crystal & symmetry & case & observed & functional & V/N [Å3/atom] \\
\hline
HgBiBa$_2$O$_6$ & Fm$\bar{3}$m, #225 & - & - & r2SCAN+rVV10 & 15.5 \\
CdLuF$_5$ & Cc, #9 & - & - & PBE0 & 13.0 \\
BPH4 & Pmn21 & - & - & r2SCAN+rVV10 & 10.3 \\
β-WC & - & - & WC (P-6m2): volume = 10.32 Å³/atom (diffraction) & GGA-PBEsol & 10.3 \\
Al$_2$TlRbO$_4$ & Pmn2$_1$, #31 & - & - & r²SCAN & 15.6 \\
MoCu$_2$O$_4$ & P$\bar{1}$, #2 & - & - & r2SCAN+U & 12.4 \\
ReTiGe & P$\bar{6}$2m, #189 & - & - & r²SCAN & 15.0 \\
PtCoP$_3$S & P2$_1$, #4 & NSP calculation & - & r²SCAN & 14.5 \\
Sn$_2$GeTe$_3$ & Cmc2$_1$, #36 & - & - & r2SCAN+rVV10 & 31.1 \\
BaZnO2 & Pbca & - & BaZnO2 (P3121): volume = 16.84 Å³/atom (diffraction) & r2SCAN+rVV10 & 15.5 \\
PbBi4Se & P3m1 & - & - & r2SCAN+rVV10 & 33.8 \\
SnMgAsP & Pna2$_1$, #33 & - & - & r²SCAN & 26.3 \\
Cd3Ga2As2Se2S & Cm & - & - & r²SCAN & 25.4 \\
CdTi$_3$C$_2$ & R3m, #160 & - & - & r²SCAN & 13.3 \\
Ac$_2$Ge$_2$O$_7$ & P2$_1$2$_1$2$_1$, #19 & - & - & r²SCAN & 16.2 \\
Ca2(O2)F2 & C2/m & - & - & r2SCAN+rVV10 & 12.9 \\